r2SCAN predicts that HgZn5S6 (Pm) (on the lattice of HgZn5Se6) has a mh* (harmonic average over directions) of 0.399 m0.
PBEsol predicts that SbGaAl₆N₈ (Pm) has a N(E) within ~0.4 eV of EF of 0.071 states/eV per atom.
PET-OMat-S (machine-learned potential) predicts that Al₂Ga₃AsSb₄ (Imm2) has a cell volume per atom of 28.8 Å^3/atom.
LDA predicts that CoCl2 (C2/m) (remark: not the ground state; doubtful: it includes the strain energy of another functional's geometry) has an E_form of -0.63 eV per atom. Measurements on CoCl2 (R-3m) find a formation enthalpy of -312.75 kJ/mol (298.15 K).
GFN1-xTB (tight binding) gives gray tin (Sn) a cell volume per atom of 34.4 Å^3/atom. Measurements on it find a volume of 34.19 Å³/atom (diffraction).
MACE-MPA-0 (machine-learned potential) gives Sn₃Ti₂O₁₀ (Cmm2) a cell volume per atom of 11.8 Å^3/atom.
PBE+rVV10L predicts that PbAs₂Se₂Te₂ (R3̄m) (remark: doubtful: the gap is so narrow that the bands may be inverted) has a mh* (harmonic average over directions) of 0.150 m0.
PBEsol gives Ga₅CuSe₈ (P4̄2m) (-1.2% [110] uniaxial strain) an a of 5.411 Å, a lattice constant c of 11.13 Å, a ρ of 5.321 g/cm³, a mean nearest-neighbour distance of 2.412 Å, a shortest Se–X distance (X in the first shell) of 2.393 Å and a longest Se bond length in the first coordination shell of 2.486 Å.
r2SCAN predicts that wurtzite GaN (P63mc) (+1.5% uniaxial strain along [11-20]) has a calculated band gap of 2.26 eV. In the lab, unstrained GaN (P63mc) shows a band gap of 3.39 eV (300 K).
PET-OMAD-S (machine-learned potential) gives zinc-blende MgTe a polycrystalline longitudinal sound velocity of 3.719 km/s, a polycrystalline shear wave velocity of 1.542 km/s and a Debye temperature (elastic) of 161.3 K.
PBEsol gives Pt₆Si₅ (P2₁/m) (-2% [010] uniaxial strain) a calculated band gap of 0.00 eV.
PBEsol predicts that HgPbSTe (P4/mmm) has a cell volume per atom of 26.9 Å^3/atom.